Calculated properties

At the r²SCAN level, tetragonal TaPt9Cu2 (space group P4/mmm) shows an a-axis length of 3.914 Å and a c lattice constant of 11.62 Å.
At the HSE06 level, M-YTaO4 (space group C2/c) shows an a-axis length of 6.966 Å, a b-axis lattice constant of 10.96 Å, a c lattice constant of 5.048 Å and a cell angle beta (conventional cell) of 130.5 degrees. Experiment gives YTaO4 (C2/c) b = 10.931 Å (powder X-ray diffraction, on the paper's own axes).
At the r²SCAN level, orthorhombic Rh5Ge2Si (space group Pbam) shows an a-axis length of 5.447 Å, a b-axis lattice constant of 10.33 Å, a c lattice constant of 3.925 Å, a ρ_calc of 10.35 g cm⁻³, an avg. NN distance rNN of 2.408 Å and a shortest nearest-neighbor distance of 2.346 Å.
At the HSE06 level, orthorhombic Ba2ZnBi2 (space group Ibam) shows an a-axis length of 7.357 Å, a b-axis lattice constant of 14.46 Å, a c lattice constant of 7.145 Å, a ρ_calc of 6.625 g cm⁻³, an avg. NN distance rNN of 3.084 Å and a shortest nearest-neighbor distance of 2.863 Å. As measured, Ba2ZnBi2 (Ibam) has a = 7.28, b = 14.325, c = 7.089 Å (200 K, diffraction, on the paper's own axes).
According to r²SCAN, I_Te in InTe-II (site fraction 1/16) has an a-axis length of 6.266 Å, an average nearest-neighbor distance at the 6-coordinate dopant site of 3.252 Å and a volume change per atom of 1.695 %.
According to HSE06, Se_O in rhombohedral Be2BO3F (space group R-3c) (site fraction 1/18) has an a-axis length of 4.457 Å, a c lattice constant of 25.02 Å, an average distance from the impurity site to its closest neighbour of 1.915 Å and a volume change per atom of 1.343 %.
At the r²SCAN level, monoclinic ordered Sn0.3125Ge0.25Si0.4375 (space group Pm) shows an a-axis length of 7.144 Å, a b-axis lattice constant of 4.117 Å and a c lattice constant of 13.64 Å.
According to r²SCAN, Cl substituting for Br (site 2 of 2) in Cs2TaSBr5 (space group I4mm) (1 in 20) has an a-axis length of 7.530 Å, a c lattice constant of 11.12 Å, an average distance from the impurity site to its closest neighbour of 2.393 Å and a volume change per atom of -0.363 %.
At the r²SCAN level, rock-salt LuSe (space group Fm-3m) shows an a-axis length of 5.606 Å, a ρ_calc of 9.576 g cm⁻³, an avg. NN distance rNN of 2.803 Å and an avg. distance from Se to its 6 NNs of 2.803 Å. When LuSe (Fm-3m) is measured, a = 5.576 Å (diffraction).
At the PBEsol level, a (100) film of PdAu (about 9 Å thick ({0001} on the underlying hexagonal axes)) shows an a-axis length of 2.806 Å, a b-axis lattice constant of 4.821 Å, an avg. NN distance rNN of 2.778 Å and a geometric thickness (center to center of the outermost atoms) of 7.027 Å.
According to rVV10, Cl_S in 1T-VS2 (space group P-3m1) (site fraction 1/18) has an a-axis length of 3.254 Å, a c lattice constant of 5.811 Å, an average nearest-neighbor distance at the 3-coordinate dopant site of 2.564 Å and a volume change per atom of 0.570 %.
According to PBEsol, Gd_La in orthorhombic La2Ni9Si (space group Cmmm) (site fraction 1/6) has an a-axis length of 5.018 Å, a b-axis lattice constant of 8.299 Å, a c lattice constant of 7.854 Å, an average nearest-neighbor distance at the 18-coordinate dopant site of 3.017 Å and a volume change per atom of -0.709 %.
At the r²SCAN level, Li substituting for Si in C40 CrSi2 (space group P6222) (1 in 18) shows an a-axis length of 4.397 Å, a c lattice constant of 6.260 Å, an average nearest-neighbor distance at the 10-coordinate dopant site of 2.500 Å and a volume change per atom of 0.511 %.
According to PBEsol, a film with its surfaces parallel to the (11-20) planes of Y4C2Te (thickness t ≈ 7 Å (ordered-cell indices)) has an a-axis length of 6.399 Å, a b-axis lattice constant of 13.37 Å, an avg. NN distance rNN of 2.401 Å and a geometric thickness (center to center of the outermost atoms) of 6.639 Å.
According to r²SCAN, Fe4CoGa (space group P4/mmm) has an a-axis length of 2.955 Å, a c lattice constant of 8.191 Å, a ρ_calc of 8.171 g cm⁻³, an avg. NN distance rNN of 2.492 Å and a shortest nearest-neighbor distance of 2.488 Å.
According to r²SCAN, vanadium substituting for Nb in orthorhombic NbPdSi (space group Pnma) (12.5% V doping) has an a-axis length of 6.439 Å, a b-axis lattice constant of 3.739 Å, a c lattice constant of 7.437 Å, an average nearest-neighbor distance at the 13-coordinate dopant site of 2.866 Å and a volume change per atom of -0.946 %.